Simulation summary

orthorhombic perovskite neodymium cobalt oxide was studied in r2SCAN, where its volume per atom equals 10.8 Å3/atom. As measured, NdCoO3 (Pm-3m) has a volume of 10.72 Å³/atom (diffraction).
HfThO<sub>4</sub> in P2/c was studied in HSE06, where its calculated electronic band gap equals 6.35 eV.
Within r2SCAN+rVV10, a neutral Cd vacancy in HgCd3TeSe3 in R3m is found to have a net magnetic moment of the vacancy supercell relative to the pristine supercell of 0.00 μ_B.
Within r2SCAN+rVV10, Ru<sub>7</sub>Zr<sub>8</sub>FeNiTe<sub>8</sub> in F-43m is found to have a volume per atom of 19.6 Å3/atom.
Within PBEsol, Hf2Ni2Sn in P42/mnm is found to have a compression modulus of 156 GPa.
An interstitial H atom (H<sub>i</sub>) in MoWBe<sub>2</sub>N<sub>4</sub> in Pmn2<sub>1</sub> was studied in r2SCAN (remark: may include the filling of a band), where its E<sub>bind</sub> (single H interstitial) equals -2.48 eV.
Within r2SCAN+rVV10, Na<sub>2</sub>Si<sub>7</sub>As<sub>6</sub> in C2/m is found to have a ΔE<sub>f</sub> of -0.22 eV per atom.
Ag<sub>14</sub>Li<sub>3</sub>HBr<sub>18</sub> in P31m was studied in r2SCAN+D4, where its volume per atom equals 27.1 Å3/atom.
AlAc<sub>3</sub>Te<sub>6</sub> in Cmc2<sub>1</sub> was studied in r2SCAN, where its ΔE<sub>f</sub> equals -1.57 eV per atom.
VTi<sub>2</sub>O<sub>5</sub> in C2/c was studied in r2SCAN+U, where its formation energy of a surface O vacancy equals 4.08 eV.
BeZnO<sub>2</sub> in Pna2<sub>1</sub> was studied in r2SCAN, where its self-trapping energy of the hole polaron equals 0.21 eV and its self-trapped hole (STH) level above E<sub>v</sub> equals 0.68 eV.
Within r2SCAN, Pt<sub>3</sub>Th in P6<sub>3</sub>/mmc is found to have a ΔE<sub>f</sub> of -1.14 eV per atom.
Within HSE06, Si24O48(O2) in R3m is found to have a calculated minimum vertical gap between the valence and conduction bands of 5.43 eV.
LiNdRuSi in P4/nmm was studied in r2SCAN, where its theoretical density equals 5.01 g/cm^3.
Within HSE06, Al<sub>3</sub>GaO<sub>6</sub> in P2<sub>1</sub>/c is found to have a volume per atom of 9.6 Å3/atom.
Within r2SCAN, a c-boron monoarsenide(110) slab is found to have an E<sub>surf</sub> of 1.60 J m-2.
a CaCu5-type Cu<sub>5</sub>Y(20-21) slab in P6/mmm was studied in r2SCAN, where its E<sub>surf</sub> equals 1.57 J m-2.
Ti<sub>15</sub>Na<sub>2</sub>N<sub>18</sub> in P-31m was studied in r2SCAN, where its theoretical density equals 4.65 g/cm^3, its E<sub>compound</sub> − E<sub>competing</sub> phases equals 33 meV atom⁻¹, its cohesive energy of the solid equals 6.26 eV per atom and its D(E<sub>F</sub>) equals 0.31 per eV per atom.
titanium(IV) oxide (TiO<sub>2</sub>) in P-1 was studied in r2SCAN, where its shear modulus G equals 48 GPa and its Young's modulus E equals 122 GPa. Experiment gives TiO2 (tetragonal) a shear modulus of 113 GPa (polycrystal, 293 K) and a Young's modulus of 283 GPa.
Within r2SCAN, SnPd<sub>5</sub>Sc in P4/mmm is found to have a total magnetic moment per atom of 0.00 μB/atom.
PdO2 in Pnnm was studied in HSE06, where its calculated minimum vertical gap between the valence and conduction bands equals 2.43 eV.
BeCd<sub>4</sub>S<sub>5</sub> in I-4 was studied in r2SCAN+rVV10, where its ΔE<sub>f</sub> equals -0.85 eV per atom.
Within r2SCAN, Ni4Al3Si2 in R-3m is found to have a shear modulus G of 72 GPa and a Young's modulus E of 188 GPa.
Within r2SCAN+rVV10, KLuO2 in R-3m is found to have a ΔE<sub>f</sub> of -3.07 eV per atom.